Compound & Symmetry & System & experiment & Theory & Remark & Result \\
\hline
Ga7BAs4Sb4 & P1, No. 1 & - & - & hybrid DFT (HSE06) & - & calculated largest energy gap near the Fermi level 0.547 eV; calculated energy gap between occupied and unoccupied states 0.547 eV \\
BiK3As6Se12 & P-3, No. 147 & neutral Se-on-As antisite defect, 44 atoms per supercell & - & DFT-PBEsol & doubtful & calculated largest energy gap near the Fermi level 0.513 eV \\
2H-tungsten(IV) telluride & P6_3/mmc, No. 194 & - & WTe2 (1T'): band gap = 0.06 eV (monolayer, film, epitaxial, approximate, spin-orbit gap, STS and ARPES) & rVV10 & - & calculated largest energy gap near the Fermi level 0.800 eV; calculated energy gap between occupied and unoccupied states 0.800 eV \\
NbK7As4 & Pmn2_1, No. 31 & neutral K vacancy defect (3-fold site), 24 atoms per supercell & undoped NbK7As4 (Pmn21): band gap = 1.8 eV & DD-RSH-CAM & - & calculated largest energy gap near the Fermi level 1.225 eV; total spin moment ms of the cell 1 μ_B; max. atomic spin moment ms 0.198 μ_B \\
Sr2ScTaO6 & C2/m & Mo substituting for Ta, 1 in 4 & - & r²SCAN+rVV10 & - & calculated largest energy gap near the Fermi level 2.142 eV; calculated energy gap between occupied and unoccupied states 0.478 eV \\
Pb3ZrTi2O9 & Pm & N substituting for O (site 8 of 9), 11.1% N & - & DFT (r2SCAN) & - & calculated largest energy gap near the Fermi level 2.105 eV; calculated energy gap between occupied and unoccupied states 0.000 eV \\
AgRuCa2O6 & R3, No. 146 & substitutional Sr on the Ca site (site 1 of 2), 1/14 substitution & - & hybrid DFT (HSE06) & - & calculated largest energy gap near the Fermi level 1.067 eV; calculated energy gap between occupied and unoccupied states 1.067 eV; total spin moment ms of the cell 7 μ_B; max. atomic spin moment ms 1.591 μ_B \\
ordered In0.2Ga0.8P0.4As0.6 & I-4m2, No. 119 & - & - & r²SCAN+rVV10 & - & calculated largest energy gap near the Fermi level 1.139 eV; calculated energy gap between occupied and unoccupied states 1.139 eV \\
ordered AlP0.125As0.625Sb0.25 & Cm, No. 8 & - & - & DFT (r2SCAN) & - & calculated largest energy gap near the Fermi level 1.228 eV; calculated energy gap between occupied and unoccupied states 1.228 eV \\
potassium metaniobate & Pm, No. 6 & substitutional Zn on the Nb site, 1/8 substitution & - & DFT (r2SCAN) & - & calculated largest energy gap near the Fermi level 1.960 eV; calculated energy gap between occupied and unoccupied states 0.000 eV \\
titanium disulphide & I4/m, No. 87 & neutral S vacancy defect (site 1 of 2), 36 atoms per supercell & undoped TiS2 (1T, P-3m1): band gap = 0.17 eV & DD-r²SCANH & doubtful: the moment doesn't fit the electron count, so bands are partly filled on this k-mesh & calculated largest energy gap near the Fermi level 0.450 eV; calculated energy gap between occupied and unoccupied states 0.000 eV; total spin moment ms of the cell 1 μ_B; max. atomic spin moment ms 0.476 μ_B \\
BiScO4 & Cmmm, No. 65 & substitutional Y on the Sc site, 1/4 substitution & - & hybrid DFT (HSE06) & doubtful & calculated largest energy gap near the Fermi level 1.888 eV \\
BiNb2K3O9 & P-3m1, No. 164 & - & - & DD-RSH-CAM & - & calculated largest energy gap near the Fermi level 3.326 eV; calculated energy gap between occupied and unoccupied states 3.326 eV \\
chalcopyrite silver thioaluminate & - & substitutional Sc on the Al site, with 10% scandium & undoped AgAlS2 (I-42d): band gap = 3.13 eV (single crystal, room-temperature gap) & r²SCANh & - & calculated largest energy gap near the Fermi level 3.219 eV; calculated energy gap between occupied and unoccupied states 3.219 eV \\
cubic double perovskite strontium aluminum niobate & - & substitutional Hg on the Al site, 1/4 substitution & - & hybrid DFT (HSE06) & doubtful & calculated largest energy gap near the Fermi level 2.959 eV; total spin moment ms of the cell 0.250 μ_B; max. atomic spin moment ms 0.066 μ_B \\
BaH2At & Cm, No. 8 & neutral interstitial At, 32 atoms per supercell & - & hybrid DFT (HSE06) & doubtful: the cell, or its vacuum, may be too small for this result & calculated largest energy gap near the Fermi level 2.058 eV; calculated energy gap between occupied and unoccupied states 0.000 eV; total spin moment ms of the cell 0.000 μ_B; max. atomic spin moment ms 0.000 μ_B \\
HgZn3S4 & P-43m & Cl substituting for S, 12.5% Cl & - & DFT (r2SCAN) & - & calculated largest energy gap near the Fermi level 1.509 eV; calculated energy gap between occupied and unoccupied states 0.000 eV \\
Pb4F7I & Cmcm, No. 63 & neutral I-on-Pb antisite defect (8-fold site), 24 atoms per supercell & - & r²SCAN+rVV10 & doubtful: the cell's symmetry or starting geometry may have kept it from a lower structure & calculated largest energy gap near the Fermi level 1.869 eV; calculated energy gap between occupied and unoccupied states 1.093 eV \\
V2CaO4 & I4_1/amd, No. 141 & - & V2CaO4 (Pnma): optical gap = 0.07 eV (onset of optical conductivity, optical conductivity from reflectivity) & optPBE-vdW & doubtful & calculated largest energy gap near the Fermi level 0.329 eV \\
Cd5Zn3Se2Te6 & R3m & - & - & DFT (r2SCAN) & - & calculated largest energy gap near the Fermi level 0.605 eV; calculated energy gap between occupied and unoccupied states 0.605 eV \\
Na2Pd3O4 & Immm & - & - & hybrid DFT (HSE06) & - & calculated largest energy gap near the Fermi level 2.025 eV; calculated energy gap between occupied and unoccupied states 2.025 eV \\
CaPdO3 & P6322 & neutral O vacancy, 30-atom cell & - & DD-r²SCANH & - & calculated largest energy gap near the Fermi level 1.980 eV; calculated energy gap between occupied and unoccupied states 1.980 eV \\
Sc5In3N8 & R3m & - & - & hybrid DFT (HSE06) & - & calculated largest energy gap near the Fermi level 1.815 eV; calculated energy gap between occupied and unoccupied states 1.815 eV \\
delafossite silver indium oxide & - & substitutional Rh on the Ag site, 1/7 substitution & AgInO2 (R-3m): optical gap = 2.1 eV (from a Tauc plot, at an unstated temperature, by diffuse reflectance, on a powder) & N12-SX & - & calculated largest energy gap near the Fermi level 0.844 eV; calculated energy gap between occupied and unoccupied states 0.844 eV; total spin moment ms of the cell 2.002 μ_B; max. atomic spin moment ms 1.743 μ_B \\
cubic barium difluoride & Fm-3m, No. 225 & neutral interstitial Ba, 24 atoms per supercell & undoped BaF2 (Fm-3m): band gap = 10.5 eV & hybrid DFT (HSE06) & - & calculated largest energy gap near the Fermi level 7.299 eV; calculated energy gap between occupied and unoccupied states 1.074 eV \\
GeS2 & Fdd2 & V substituting for Ge (site 1 of 2), 1 in 12 & undoped GeS2 (amorphous, glass): optical gap = 3.2 eV (approximate) & vdW-DF-C09 & doubtful & calculated largest energy gap near the Fermi level 0.774 eV \\
NiIn2GeO6 & R3 & Ga substituting for Ge, 1 in 4 & - & hybrid DFT (HSE06) & - & calculated largest energy gap near the Fermi level 2.376 eV; calculated energy gap between occupied and unoccupied states 0.000 eV; total spin moment ms of the cell 7 μ_B; max. atomic spin moment ms 1.744 μ_B \\
Pb3Hf2SnO9 & P3m1 & neutral Hf vacancy (site 2 of 2), 30-atom cell & - & TPSS & doubtful: the moment doesn't fit the electron count, so bands are partly filled on this k-mesh & calculated largest energy gap near the Fermi level 2.264 eV; calculated energy gap between occupied and unoccupied states 0.000 eV \\
Al4In2P3As3 & P3m1, No. 156 & substitutional Ge on the P site (site 3 of 3), 1/12 substitution & - & r²SCAN+D3(BJ)-ATM & - & calculated largest energy gap near the Fermi level 1.454 eV; calculated energy gap between occupied and unoccupied states 0.000 eV \\
NaMg2AlS4 & I-42m & neutral Mg-on-Al antisite, 64-atom cell & - & DFT (r2SCAN) & - & calculated largest energy gap near the Fermi level 3.911 eV; calculated energy gap between occupied and unoccupied states 0.000 eV \\
C2A & Ima2, No. 46 & - & - & hybrid DFT (HSE06) & - & calculated largest energy gap near the Fermi level 5.325 eV; calculated energy gap between occupied and unoccupied states 5.325 eV \\
In5Al3Sb8 & Cm & - & - & B3LYP & - & calculated largest energy gap near the Fermi level 1.032 eV; calculated energy gap between occupied and unoccupied states 1.032 eV \\